First-principles data

| formula | symmetry | system | method | remark | result | observed |
|---|---|---|---|---|---|---|
| MoS2 | - | atomically thin sheet, in-plane strain: +2%, biaxial | r2SCAN | - | workfunction 6.05 eV | - |
| ZrNbN2 | I41/amd | +2% biaxial strain in the (001) plane | optB88-vdW | doubtful: it includes the strain energy of another functional's geometry | strain energy per atom -10.63 meV/atom | - |
| Ge2O6TiZr | R3m, rhombohedral | - | PBEsol | - | volume per atom 13.1 A^3/atom | - |
| TaWS4 | - | sheet, on the lattice of TaWSe4 | PBE | - | workfunction 5.96 eV | - |
| CoCuH4O4 | P-1, triclinic | +1.6% strain applied along the [100] axis | LDA | - | calculated band gap 0.00 eV | - |
| A7 Sb | - | - | PBE | doubtful | density of states within about 0.4 eV of the Fermi energy 0.178 states/eV per atom | - |
| ordered MoSe1.2Te0.8 | P3m1, trigonal | - | rev-vdW-DF2 | - | E_form -0.30 eV atom⁻¹ | - |
| IrPt6Rh | P-6m2, hexagonal | biaxially strained by -1.2% in the (0001) plane | PBE | - | density of states within about 0.2 eV of the Fermi energy 1.748 states/eV per atom | - |
| AgI | Fm-3m, cubic | - | PBE | - | volume per atom 29.2 A^3/atom | AgI (P6mm): volume 34.45 Å³/atom (diffraction) |
| BiGa6Sb5 | P-4m2, tetragonal | - | PET-OMAD-S (machine-learned potential) | - | bulk elastic modulus 47 GPa | - |
| Cu4In | P-6m2, hexagonal | - | r2SCAN | doubtful: it includes the strain energy of another functional's geometry | E_form 0.24 eV atom⁻¹ | - |
| S2V | - | atomically thin sheet, -1.5% uniaxial strain along the shortest lattice vector | PBEsol | - | workfunction 5.98 eV | - |